Crystal; Symmetry; Case; Method; Result; experiment
tetragonal Ti2CN; No. 123; (1 1 0) surface plane, 8.5 Å film; PW91; density of states within about 0.2 eV of the Fermi level 0.270 states/eV per atom; -
TaNb2W3C5; Cm; -; PBE; density of states within about 0.4 eV of the Fermi level 0.392 states/eV per atom; -
monoclinic ordered Bi2S1.5Te1.5; No. 8; selenium at the sulfur position (site 1 of 3), 1 in 9; PBE0@PBE; "calculated widest gap near the Fermi level 1.045 eV; calculated gap between filled and empty levels 1.045 eV"; undoped Bi2S1.5Te1.5 (alloy, R-3m): band gap 0.2 eV (ARPES at 10-80 K)
rock-salt ScN; No. 225; -; r2SCAN; formation energy -2.20 eV per atom; formation enthalpy -313.8 kJ/mol (cubic, 298 K)